First-principles data

A nanosheet of Bi1 Sb1 Se1 Te2 (R3m) (thickness of 2 layers) was studied in optB86b-vdW, where its calculated band gap equals 0.41 eV.
Within HSE06@PBE, the (110) surface of AgGaTe2 (I-42d) (8.9 Å film) is found to have a calculated band gap of 1.93 eV. As measured, bulk AgGaTe2 (chalcopyrite, I-42d) has a band gap of 1.32 eV (direct).
Within PBEsol, ScGe2NbO8 (I-4m2) is found to have a calculated band gap of 3.17 eV.
Within HSE06, Mo1 Si6 W2 (C222) is found to have a calculated band gap of 0.31 eV.
Within HSE06@PBE, a (010)-oriented film of Cd1 Hg1 Te3 Zn1 (thickness ≈ 9 Å, indexed as {100} in the underlying tetragonal cell) is found to have a calculated band gap of 1.72 eV.
Within PBE, the (110) B3 aluminium arsenide surface (film thickness 16.2 Å) is found to have a calculated band gap of 1.03 eV. Experimentally, bulk AlAs (zinc blende, F-43m) has a band gap of 2.15 eV (300 K, indirect).
Within HSE06+D3(BJ), the (001) rutile magnesium difluoride surface (P42/mnm) (film thickness 13.7 Å) is found to have a calculated band gap of 8.07 eV. In the lab, bulk MgF2 (P42/mnm) shows a band gap of 12.4 eV (reflectance).
Within r2SCAN, the (10-10) Cs1 I2 In1 surface (P-3m1) (film thickness 13.4 Å) is found to have a calculated band gap of 2.83 eV.
Within PBEsol+D3(BJ), the (10-10) wurtzite aluminium nitride surface (P63mc) (film thickness 8.1 Å) is found to have a calculated band gap of 2.53 eV. As measured, bulk AlN (2H, P63mc) has a band gap of 6.2 eV (direct).
A sheet of MoSeTe (P-3m1) (1 layer) was studied in PBE0@PBE, where its calculated band gap equals 2.52 eV.
the (001) fcc gold surface (film thickness 12.5 Å) was studied in LDA, where its calculated band gap equals 0.00 eV. As measured, bulk Au (Fm-3m) has a band gap of 0 eV (a metal, no gap).
the (110) α-elemental tin surface (Fd-3m) (slab thickness 9.4 Å, H-passivated) was studied in r2SCAN+rVV10, where its calculated band gap equals 0.62 eV. Measurements on bulk Sn (α, Fd-3m) find a band gap of 0.0 eV (300 K).
the (11-20) Au6 Cu1 surface (R-3m) (film thickness 5.8 Å) was studied in PBE, where its calculated band gap equals 0.00 eV.
K2WO4 (C2/m) was studied in HSE06@PBE, where its calculated band gap equals 6.18 eV.
the (110) sphalerite-type zinc telluride surface (film thickness 6.4 Å) was studied in HSE06, where its calculated band gap equals 2.13 eV. When bulk ZnTe (F-43m) is measured, the band gap is 2.26 eV (298 K).
Within MS2, the (11-20) wurtzite Si0.5Ge0.5 surface (slab thickness 5.9 Å, H-passivated) is found to have a calculated band gap of 2.60 eV. In the lab, Si0.5Ge0.5 (alloy, amorphous) shows an optical gap of 1.45 eV (film, hydrogenated a-Si,Ge:H, about 50 at.% Ge, glow discharge, Tauc plot).
Within PBEsol, Al4 Ga2 P3 Sb3 (Pm) is found to have a calculated band gap of 0.34 eV.
A nanosheet of ordered SnS1.5Se0.5 (Pmc21) (thickness of 2 layers) was studied in HSE03, where its calculated band gap equals 1.41 eV.
Within PBEsol, the (100) surface of InGaS2 (Pmn21) (5.7 Å film) is found to have a calculated band gap of 0.80 eV.
the (010) ordered Ga0.5Al0.5As surface (Cm) (film thickness 4.0 Å) was studied in HSE06@PBE, where its calculated band gap equals 2.61 eV.
A nanosheet of Ga6 S2 Se3 Te1 (Cm) (thickness of 2 layers) was studied in HSE06@PBE, where its calculated band gap equals 2.18 eV.
the (10-10) C3 Hf1 Ta2 surface (P-3m1) (film thickness 11.1 Å) was studied in PBE, where its calculated band gap equals 0.00 eV.
Within r2SCAN, the (0001) D019 Zr3Al surface (film thickness 7.5 Å) is found to have a calculated band gap of 0.00 eV. In experiments on bulk Zr3Al (Pm-3m), the band gap is 0 eV (a metal, no gap).
Within HSEsol, the (100) Ge1 Si3 Sn2 surface (I-4m2) (slab thickness 8.3 Å, H-passivated) is found to have a calculated band gap of 1.49 eV.
Within LDA, the (11-20) Ag1 Al6 surface (R-3) (film thickness 11.3 Å) is found to have a calculated band gap of 0.00 eV.
Within LDA, a (001)-oriented film of Ag2 Pd1 (t_film ≈ 9 Å, surface ∥ parent {110}_cubic, outermost Ag → Au) is found to have a calculated band gap of 0.00 eV.
the (100) Pd2 Pt3 surface (C2/m) (film thickness 12.0 Å) was studied in WC, where its calculated band gap equals 0.00 eV.
Within HSE06@PBE, caesium lead bromide (Pnma) is found to have a calculated band gap of 3.57 eV.
Ge1 N2 O1 Si1 (P21) was studied in HSE06@PBE, where its calculated band gap equals 5.61 eV.
Within BLYP, a nanosheet of Mo1 S1 Se1 (C2/m) (thickness of 2 layers) is found to have a calculated band gap of 1.15 eV. In experiments on Mo1 S1 Se1 (Janus 1H monolayer, P3m1), the optical gap is 1.75 eV (monolayer, 77 K, photoluminescence).
The (100) surface of Sc2AlN3 (Cmc21) (16.0 Å film) was studied in PBEsol, where its calculated band gap equals 0.89 eV.
Within RPBE, tungsten digermanide (I4/mmm) is found to have a calculated band gap of 0.00 eV.